Compound; Space group; Case; expt.; Method; Remark; Result
gallium(II) sulfide; No. 166; two-dimensional crystal, 1 ML; GaS (P63/mmc): ionisation energy = 6.5 eV (ultraviolet photoemission in ultrahigh vacuum); vdW-DF; -; ionization potential 6.10 eV
LiAlS2; P3m1; (11-20) surface, 5.6 Å film; -; PBEsol+D3; -; electron affinity 3.32 eV
TaMoS4; P-6m2; Cl substituting for S (next to 3 Mo), 6.25% Cl; -; LDA; -; density of states within about 0.4 eV of the Fermi level 0.437 states/eV per atom
YLu2N3(010); No. 71; 9.6 Å thick layer; -; r²SCAN; -; electron affinity 2.77 eV
SnSi5; No. 164; aluminum substituting for silicon (Al_Si) (site 4 of 5), 1-in-30 replacement; -; r²SCAN; -; density of states within about 0.4 eV of the Fermi level 0.075 states/eV per atom
ramsdellite manganese dioxide; -; -; MnO2 (β): band gap = 0.26 eV (thermal gap from intrinsic conduction, intrinsic conductivity vs temperature); PBEsol; not the ground state; calculated band gap 0.51 eV
CdZn; P-6m2; (11-20) surface, 5.8 Å film; -; PBE; -; calculated band gap 0.00 eV
WHfO4; No. 123; -; -; PET-OMat-S (machine-learned potential); -; volume 10.8 Å³/atom
RuRh; R-3m; -; -; r²SCAN; -; "density of states within about 0.2 eV of the Fermi level 1.015 states/eV per atom; mean Fermi velocity 6.176 10⁵ m/s"
K2NiF4-type barium orthoplumbate(001); -; 13.4 Å thick layer; -; PBE; -; electron affinity 2.59 eV
HfZrSe4; P2/c; sheet, 2 layers; -; HSE06@PBE; -; calculated band gap 1.30 eV
ordered In0.6Al0.4P0.8As0.2; No. 8; neutral native phosphorus interstitial (P_i), 30-atom cell, chemical potentials of the pure elements; -; LAK; doubtful: it includes the strain energy of another functional's geometry; formation energy 4.25 eV
ordered Ta0.5Nb0.5Te4; No. 89; -; -; HSE06; doubtful: it includes the strain energy of another functional's geometry; energy of mixing from NbTe4 and TaTe4 in the P4/mcc structure -3.767 meV/atom
zincblende Si0.5Ge0.5(110); No. 216; film thickness: 5.9 Å, termination: H; -; revPBE; -; ionization potential 4.66 eV
Bi3Sb3Se4Te5; -; sheet; -; PBE; -; "calculated widest gap near the Fermi level 0.730 eV; calculated gap between filled and empty levels 0.730 eV"
ordered In0.6Ga0.4As; No. 8; neutral arsenic-site vacancy (V_As) (next to 3 Ga and 1 In), 30-atom cell, chemical potentials of the pure elements; -; PBEsol; -; formation energy 2.73 eV
Ti3SrBa2O9; No. 99; neutral oxygen-site vacancy (V_O) (site 2 of 6), 30-atom cell, chemical potentials of the pure elements; -; r²SCAN; doubtful: it includes the strain energy of another functional's geometry; formation energy 5.76 eV
WTiCN; No. 156; tantalum substituting for tungsten (Ta_W), Ta doping level: 25%; -; PBE; -; "density of states within about 0.4 eV of the Fermi level 0.377 states/eV per atom; spin polarisation near the Fermi level 20.29 %; net spin moment of the cell 3.084 μB; largest spin moment on one atom 0.586 μB"
ordered Mg0.5Zn0.5O; No. 38; gallium substituting for zinc (Ga_Zn) (site 3 of 3), 1-in-6 replacement; -; PBEsol; -; "lattice constant a 4.276 Å; lattice constant b 4.271 Å; lattice constant c 12.82 Å; mean distance from the doped site to its 6 nearest neighbours 2.073 Å; change in volume per atom 2.059 %"
Sn2PbCdSeTe3; Pmmm; -; -; PBEsol; -; "density of states within about 0.4 eV of the Fermi level 0.150 states/eV per atom; energy of mixing from Pb3CdSeTe3 and Sn3CdSeTe3 in the Pmmm structure -3.309 meV/atom"
Ge3N4; I-43d; neutral N vacancy, 28-atom cell; -; PBE0; -; "calculated widest gap near the Fermi level 1.957 eV; calculated gap between filled and empty levels 0.000 eV"
Fe2Si; P-3m1; (10-10) surface, 10.2 Å film; -; PBE; -; work function 4.60 eV
Li5NCl2(11-20); No. 166; 7.2 Å thick layer; -; HSE06; -; calculated band gap 2.54 eV
vanadium arsenide; No. 194; -; -; optB88-vdW; -; volume 15.6 Å³/atom
carbon; -; substitutional nitrogen atom (N_C) in a sheet, 1-in-32 replacement; -; r²SCAN; -; "lattice constant a 2.453 Å; height between the outermost atoms 0.000 Å; mean distance from the doped site to its 3 nearest neighbours 1.409 Å; change in area per atom -0.392 %"
In5Ag4Au2Sn; No. 8; -; -; r²SCAN; -; density of states within about 0.4 eV of the Fermi level 0.303 states/eV per atom
stishovite (silica); No. 136; (100)-oriented surface, 18.9 Å thick layer; SiO2 (amorphous): mean surface energy = 0.26 J/m² (296 K, total surface energy, anhydrous, heat of solution); LDA; doubtful: it includes the strain energy of another functional's geometry; surface energy 1.62 J/m2
fcc platinum(110); -; 4.2 Å thick layer; -; r²SCAN; -; density of states within about 0.2 eV of the Fermi level 2.330 states/eV per atom
CsO3Cl(100); No. 31; 6.6 Å thick layer; -; PBEsol; doubtful: it includes the strain energy of another functional's geometry; surface energy 0.13 J/m2
ordered W0.75Mo0.25Te2; No. 6; arsenic substituting for tellurium (As_Te) (site 8 of 8), 1-in-16 replacement; -; PBE+D3(BJ); -; "lattice constant a 6.286 Å; lattice constant b 3.480 Å; lattice constant c 13.31 Å; mean distance from the doped site to its 3 nearest neighbours 2.602 Å; change in volume per atom -1.724 %"
Pt2Pd; P-3m1; neutral Pt-on-Pd antisite, 27-atom cell, Pd-rich; -; PBE; -; formation energy 0.08 eV
ZrSeS2; No. 6; two-dimensional crystal, number of layers: 2; -; r2SCAN+rVV10; doubtful; electron affinity 4.95 eV